1. Ag2InSnSb2 (R3m, rhombohedral), [0001] axis strained uniaxially by -2.25%: r2SCAN meta-GGA DOS within ~0.2 eV of EF 0.352 states/eV per atom, energy relative to the unstrained structure 1.393 meV per atom, uniaxial normal stress (compression negative) -0.760 GPa
2. Si3GeN4 (Pm, monoclinic): r2SCAN meta-GGA average distance between Si and its 3 nearest neighbours 1.744 Å, average distance between Ge and its 3 nearest neighbours 1.842 Å
3. Pb3SnS2Se2 (Cmmm, orthorhombic), pressure: 4 GPa: PET-MAD-S 1.6 (machine-learned potential) volume 25.9 Å³/atom
4. Cd2Hg3S3Se2 (Imm2): Stillinger-Weber (force field) incompressibility 60 GPa
5. V6CoSe2 (P-62m, hexagonal): DFT (PBEsol) (remark: without LO-TO splitting) highest Γ-point phonon frequency 334 cm^-1
6. RbCuC2 (P4/mmm): SCAN volume 24.5 Å³/atom [experiment: volume = 24.47 Å³/atom (diffraction)]
7. Ba2Te2SeS (P1, triclinic): DFT (PBEsol) lowest q = 0 optical phonon frequency ν_opt (minus sign if imaginary) 30.19 cm^-1
8. Ge3Si6C (Cm, monoclinic), [001] axis strained uniaxially by +1.5%: HSE06 hybrid DFT volume 18.9 Å³/atom
9. PtSnS2Te2 (P3m1): r2SCAN meta-GGA DOS within ~0.2 eV of EF 0.213 states/eV per atom
10. RuPd5 (P-62m, hexagonal): N12 formation energy per atom 0.15 eV/atom
11. BaHCl2 (P2/m, monoclinic): r2SCAN meta-GGA ε∞ (isotropic average) 2.848, n_avg (long-wavelength limit, mean over directions) 1.688
12. SrPd2SiAs (I4mm): rev-vdW-DF2 DOS within ~0.2 eV of EF 0.488 states/eV per atom
13. Sb2ScAlO6 (R3m, rhombohedral), [1-100]–[0001] shear strain: +1.5%: DFT (PBEsol) lowest q = 0 optical phonon frequency ν_opt (minus sign if imaginary) 42.66 cm^-1, ε∞ (isotropic average) 5.111, n_avg (long-wavelength limit, mean over directions) 2.261
14. Ca2CdBr6 (C2/m, monoclinic): rVV10 formation energy per atom -1.93 eV/atom
15. SrS2 (I4/mcm, tetragonal): DFT (PBEsol) single-crystal elastic constant C33 94.30 GPa, single-crystal elastic constant C44 29.59 GPa, polycrystalline Poisson's ratio ν (Hill average) 0.260, polycrystalline longitudinal elastic wave velocity vl 5.130 km/s, aggregate shear-wave velocity VS 2.920 km/s, θD from the mean sound velocity 339.1 K
16. MnSiAl (P4_2/mmc, tetragonal): SevenNet-l3i5 (machine-learned potential) incompressibility 154 GPa